DFT results

At the rev-vdW-DF2 level, KRhSe$_{2}$ (space group #160) (-1.5% biaxial strain in the (0001) plane) (remark: without LO-TO splitting) shows a maximum zone-center phonon frequency (no LO-TO splitting) of 237 cm-1. At the HSE06 hybrid DFT level, In$_{2}$GaF$_{5}$ (space group #107) (+2% uniaxial strain along [110], other dimensions held) shows a calculated energy band gap of 3.46 eV. At the HSE06 hybrid DFT level, GaAl$_{4}$P$_{5}$ (space group #119) (on the lattice of GaAl4As5) shows a calculated direct gap E$_{g}$,dir of 2.500 eV. At the r2SCAN meta-GGA level, BaSrO$_{2}$ (space group #51) (1 + 1 superlattice) shows a calculated energy band gap of 2.87 eV. At the DFT (PBEsol) level, Mg$_{4}$Al (space group #71) shows a bulk elastic modulus of 43 GPa. At the rVV10 level, Sc$_{3}$AsSe$_{3}$Te$_{3}$ (space group #160) shows a calculated direct gap E$_{g}$,dir of 0.744 eV. At the DFT (PBEsol) level, Al$_{4}$BNAs$_{4}$ (space group #160) shows an enthalpy of formation of -0.24 eV/atom. At the HSE06 hybrid DFT level, SrAgAs (space group P-6m2) shows an average volume per atom of 25.5 Å³ per atom. In the lab, SrAgAs (P63/mmc) shows a volume of 24.55 Å³/atom (diffraction). According to PET-MAD-S 1.6 (machine-learned potential), BaCd$_{2}$F$_{6}$ (space group #71) has an enthalpy of formation of -3.02 eV/atom. According to r2SCAN meta-GGA, KNaMg2Sn4O10F2 (space group C2/m) has a m$_{e}$* of 0.44 mₑ. At the r2SCAN meta-GGA level, eta-AuSn$_{4}$ (space group #68) (-1.6% biaxial strain in the (010) plane) (remark: doubtful) shows an E(ε) − E(0) of 4.164 meV atom⁻¹. According to DFT (PBEsol), Hf$_{2}$SiGeO$_{8}$ (space group #21) has an elastic-constant Debye temperature T$_{D}$ of 456.1 K.